Calculated properties

compound, symmetry, case, method, remark, result, experimental value
Zn4Se2STe, Pm, -, PBEsol, -, polycrystalline longitudinal elastic wave velocity vl 4.375 km/s; vt (polycrystal) 2.313 km/s; elastic Debye temperature θD 271.0 K, -
Al5P2As3, Cm, "neutral Al vacancy (site 2 of 5), 30-atom cell, from the pure elements", SevenNet-l3i5 (machine-learned potential), -, E_f 2.73 eV, -
trigonal tellurium, "P3_121, No. 152", "(0001) facet, film thickness 9.9 Å", PBE, doubtful, average nearest-neighbor distance 2.832 Å; minimum interatomic distance 2.754 Å, -
monoclinic ZrO2, P21/c, "Hf substituting for Zr, 1 in 8", HSE06@PBE, -, computed largest eigenvalue gap in the neighborhood of the Fermi level 5.575 eV; computed HOMO-LUMO gap 5.575 eV, undoped ZrO2 (P21/c): band gap = 5.3 eV
CsRbPtI6, F-43m, -, BLYP, -, conduction-band effective mass 0.40 m₀, -
ordered PdTe0.75S1.25, "R3, No. 146", -, PBE, -, cell volume per atom 20.5 Å³/atom, -
ordered Ba0.5Ca0.5Sb2, "Pm, No. 6", "Ca_Sb× center (site 1 of 4), 24-atom supercell", revPBE+D3(BJ), -, DOS near EF (about ±0.4 eV) 0.326 states/eV per atom, -
Co2Cu, "P2/m, No. 10", -, PET-OMat-S (machine-learned potential), -, cell volume per atom 11.2 Å³/atom, -
TaVO4, "Cmmm, No. 65", -, PBEsol, -, cell volume per atom 10.9 Å³/atom, -
ordered SrZr0.5Ti0.5O3, "I4/m, No. 87", "La_Sr center, 1 out of 8", PBEsol, doubtful, total spin magnetic moment of the cell 0.355 Bohr magnetons; highest spin magnetic moment among all atomic sites 0.060 Bohr magnetons, -
TiVSi4, "F222, No. 22", -, PBE, -, lattice constant a 4.694 Å; b 8.127 Å; c-axis lattice parameter 8.457 Å; ρ 4.347 g/cm^3; average nearest-neighbor distance 2.501 Å; mean V–neighbor distance (10 nearest neighbors) 2.635 Å, -
ZrTiSi2, Pmn21, "(010) surface, 20.1 Å film", PBE, -, electron work function 2.60 eV, -